Computed values

HSE06 gives RbCuCl2 (rubidium copper chloride) (space group No. 129) a mass per unit volume of 3.456 g/cm³, an average distance from each atom to its closest neighbor of 2.618 Å, a unit-cell parameter a of 4.770 Å, a cell length c of 9.288 Å and a mean Cu-site bond distance (CN = 5) of 2.495 Å.
r²SCAN gives hafnium monoboride (HfB) (space group No. 63) (on the lattice of NbB) an average DOS within approximately ±0.2 eV of the Fermi level of 0.523 states/eV per atom, a ⟨v_F⟩ of 4.422 10⁵ m/s, an intraband plasma frequency ω_p (isotropic average) of 5.572 eV and a ρ × λ (directional average) of 9.174 10⁻¹⁶ Ω m².
HSE06 predicts that SrCa3Ag6In2 intermetallic (space group No. 160) has a calculated bandgap of 0.00 eV.
LDA predicts that BaPdZnSi (barium palladium zinc silicide) (space group No. 160) has an average DOS within approximately ±0.4 eV of the Fermi level of 0.564 states/eV per atom.
LDA predicts that CuNiCrS4 (copper nickel chromium sulfide) (space group No. 23) (remark: doubtful: it includes the strain energy of another functional's geometry) has a formation energy from the elements of -0.52 eV atom⁻¹.
EAM (force field) gives CoNi5 (space group P-6m2) a mean atomic volume of 11.0 Å3/atom.
r²SCAN gives germanium diarsenide (GeAs2) (space group No. 205) a lowest optical-branch frequency at the BZ center (negative for an imaginary mode) of 62.01 cm^-1.
When GeSe (Pnma) is measured, the band gap is 1.13 eV (single crystal, room-temperature absorption). rSCAN gives germanium(II) selenide (GeSe) (space group No. 156) a calculated bandgap of 0.29 eV.
MS1 predicts that ScRhPtZn intermetallic (space group No. 216) has a formation energy from the elements of -0.90 eV atom⁻¹.
LDA gives L21 GaRu2Ti a lowest optical-branch frequency at the BZ center (negative for an imaginary mode) of 189.5 cm^-1.
HSE06 gives Zr3SiSe (space group No. 63) a formation energy from the elements of -0.98 eV atom⁻¹.
PBEsol+DMFT predicts that VReS3Te (space group No. 156) has a calculated bandgap of 0.00 eV.
HSE06 predicts that PtAg5 intermetallic (space group No. 189) has an average DOS within approximately ±0.2 eV of the Fermi level of 0.276 states/eV per atom.
N12 predicts that CaRbH2F (space group No. 123) (+0.8% uniaxial strain along [100]) has a lowest optical-branch frequency at the BZ center (negative for an imaginary mode) of 63.38 cm^-1, a one-third of the trace of the high-frequency dielectric tensor of 2.744 and a directionally averaged long-wavelength refractive index of 1.657.
Measurements on ZnSiO3 (C2/c) find a volume of 11.05 Å³/atom (diffraction). r2SCAN+rVV10 predicts that ilmenite-type zinc metasilicate has a mean atomic volume of 8.9 Å3/atom.
LDA predicts that dihafnium silicide (Hf2Si) (space group No. 140) (+2.4% biaxial strain in the (001) plane) has a mean atomic volume of 18.4 Å3/atom.
MVS predicts that Mg4AsSe2Cl (space group No. 139) has a hole effective mass (harmonic mean over directions) of 0.599 m₀.
PBEsol predicts that niobium hemicarbide (Nb2C) (space group No. 164) (-3.6% uniaxial strain along [0001]) has a mean atomic volume of 13.5 Å3/atom.
rMS-RPBEl gives Pd3CuAg2O6 (palladium copper silver oxide) (space group No. 10) a mean atomic volume of 13.3 Å3/atom.
r²SCAN predicts that SrBi2Ga2O7 (strontium bismuth gallium oxide) (space group No. 155) has a mass per unit volume of 6.048 g/cm³, an average distance from each atom to its closest neighbor of 1.938 Å, a unit-cell parameter a of 5.493 Å, a cell length c of 23.87 Å and a mean Ga-site bond distance (CN = 4) of 1.839 Å.
PET-MAD-S 1.6 (machine-learned potential) predicts that Ti2Si3C5 (space group P3m1) has a G_Hill of 113.4 GPa, a Young's modulus (Voigt–Reuss–Hill average) of 282.9 GPa, an elastic tensor component C11 of 373.6 GPa, an elastic tensor component C12 of 94.73 GPa, an elastic tensor component C13 of 85.30 GPa and an elastic tensor component C33 of 403.7 GPa.
PBEsol gives Pb4O2SBr2 (space group No. 12) an effective mass of electrons of 0.25 m₀.
AM05 gives Ti3Ta2NbMn3Ru3 (space group Cmm2) (remark: doubtful: it includes the strain energy of another functional's geometry) a formation energy from the elements of -0.46 eV atom⁻¹.
r²SCAN gives bismuth oxyselenide (Bi2O2Se) (space group No. 139) (+3.6% shear strain between [100] and [001]) (remark: without LO-TO splitting) a highest optical phonon frequency at Γ of 438 cm^-1.
revPBE0 gives Sr6SiGeO2 (space group Imm2) (at 2 GPa) a mean atomic volume of 25.1 Å3/atom.
HSE06 gives ScInS2 (scandium indium sulfide) (space group No. 194) (remark: without LO-TO splitting) a highest optical phonon frequency at Γ of 377 cm^-1.
MS-B86bl gives Na2YSbTe4 (space group P2/m) a hole effective mass (harmonic mean over directions) of 0.330 m₀.
PBEsol+DMFT gives TiTa2V3N6 (titanium tantalum vanadium nitride) (space group No. 156) (on the lattice of TiTa2Nb3N6) a long-time d-shell moment in the paramagnet (maximum over sites) of 0.252 μB, a maximum instantaneous local moment of a d shell of 1.716 μB and a m*/m_band of 1.269.
r²SCAN predicts that Cu2K2SeS (space group No. 12) has a formation energy from the elements of -0.83 eV atom⁻¹.
r²SCAN gives InNa2PS4 (space group No. 121) a mass per unit volume of 2.691 g/cm³, an average distance from each atom to its closest neighbor of 2.382 Å, a unit-cell parameter a of 7.065 Å, a cell length c of 7.914 Å and a mean In-site bond distance (CN = 8) of 3.387 Å.
r²SCAN predicts that CaK2H3F (space group No. 71) (+1% biaxial strain in the (001) plane) has a lowest optical-branch frequency at the BZ center (negative for an imaginary mode) of 67.13 cm^-1.
HSE06 gives HgZn2CdSeTe3 (space group No. 8) (+2% biaxial strain in the (001) plane, other dimensions held) an average distance from each atom to its closest neighbor of 2.662 Å, a minimum first-shell coordination distance d_min of Te of 2.702 Å and a longest Te bond length in the first coordination shell of 2.855 Å.